Within DFT-PBEsol, Tl2CdGeO4 (I-4) is found to have an atomic volume of 17.1 Å³ per atom. C2H6Hg (P21/c) (using the C2H6Zn cell parameters) was studied in r2SCAN+D3(BJ) (remark: doubtful), where its direction-averaged hole mass m_h (harmonic mean) equals 1.216 mₑ. Within SG4, In4AlN5 (Cm) (remark: doubtful: the gap is so narrow that the bands may be crossed or inverted) is found to have a computed min. direct gap of 0.081 eV. Zr2Ni12Si7 (P-3) was studied in PET-OMAD-S (machine-learned potential), where its atomic volume equals 12.1 Å³ per atom. MgIn2SnN4 (Pmm2) was studied in DFT-HSE06, where its computed E_g equals 0.91 eV. Within DFT-PBEsol, ErTi2Ga4 (I4/mmm) is found to have a density of electronic states g(E) within roughly 0.2 eV on either side of the Fermi level of 1.616 states/eV per atom, a spin polarization near E_F of -50.20 % and a largest local magnetic moment (spin contribution) of 2.548 μ_B. KTaN2 (Fd-3m) was studied in WC, where its atomic volume equals 21.7 Å³ per atom. Within PET-OMat-S (machine-learned potential), In3PAs2 (P-3m1) is found to have a Hill shear modulus of 17.68 GPa, a VRH Young's modulus of 48.06 GPa, a single-crystal elastic constant C11 of 76.67 GPa, a single-crystal elastic constant C12 of 46.96 GPa, a single-crystal elastic constant C13 of 47.11 GPa and a single-crystal elastic constant C33 of 76.51 GPa. Within DFT (LDA), pyrochlore-type Sc2Si2O7 is found to have a computed E_g of 3.86 eV. Within DFT-PBEsol, Zn3Se2Te (I-4m2) is found to have a direction-averaged hole mass m_h (harmonic mean) of 0.198 mₑ, a Hill shear modulus of 26.48 GPa, a VRH Young's modulus of 69.17 GPa, a single-crystal elastic constant C11 of 102.6 GPa and a single-crystal elastic constant C12 of 28.57 GPa. GeSi3 (Pmmn) was studied in GFN1-xTB (tight binding), where its atomic volume equals 22.6 Å³ per atom. Within DFT-r2SCAN, LaNi2Al2 (P4/nmm) is found to have an atomic volume of 17.6 Å³ per atom. tetragonal CHN (I4mm) (at 2 GPa) was studied in rev-vdW-DF2 (remark: doubtful), where its direction-averaged hole mass m_h (harmonic mean) equals 2.192 mₑ. Within DFT-HSE06, YScZnIn (P42/mmc) (remark: doubtful: it includes the strain energy of another functional's geometry) is found to have a ΔE relative to the F-43m configuration of 18.67 meV per atom. Within PET-OMAD-S (machine-learned potential), LaNa3Se3 (R-3) is found to have a single-crystal elastic constant C44 of 14.39 GPa, a ν (Hill average) of 0.331, an isotropic aggregate V_P of 3.479 km s⁻¹, a transverse sound velocity v_t of the polycrystalline aggregate of 1.747 km s⁻¹ and a Debye temperature derived from elastic moduli of 190.4 K. Within HSE06+D3(BJ), ErSeI (Pmmn) (biaxially strained by +1% in the (001) plane) (remark: not the ground state) is found to have a largest local magnetic moment (spin contribution) of 2.999 μ_B. Cd2LuSbO6 (C2/m) was studied in MACE-MPA-0 (machine-learned potential), where its lowest Γ-point phonon frequency excluding acoustic modes (imaginary reported as negative) equals 53.13 cm-1. BaSrAl4O4Se4 (C222) was studied in DFT-PBEsol, where its atomic volume equals 22.1 Å³ per atom. MoFe2AuN (P4/mmm) was studied in DFT-PBEsol, where its computed E_g equals 0.00 eV. Within DFT-r2SCAN, Cu3VSe2Te2 (R3m) is found to have a CBM effective mass of 1.66 mₑ. Within DFT-PBEsol, Mn4Fe2GaGe (Pmmm) is found to have a lowest Γ-point phonon frequency excluding acoustic modes (imaginary reported as negative) of 125.6 cm-1. Within r2SCAN+D3(BJ), C2H4O2SSe (Pc) (under 6 GPa) is found to have a CBM effective mass of 0.80 mₑ. As measured, Ba3GeO (Pnma) has an optical gap of 0.58 eV (at an unstated temperature, by diffuse reflectance, on a polycrystal). inverse perovskite Ba3GeO (Pnma) ([001]–[100] shear strain: +1.2%) was studied in DFT-PBEsol, where its computed min. direct gap equals 0.227 eV. Ba3ZnSe4 (R-3c) was studied in PBEsol+D3(BJ) (remark: doubtful: it includes the strain energy of another functional's geometry), where its heat of formation equals -1.68 eV/atom.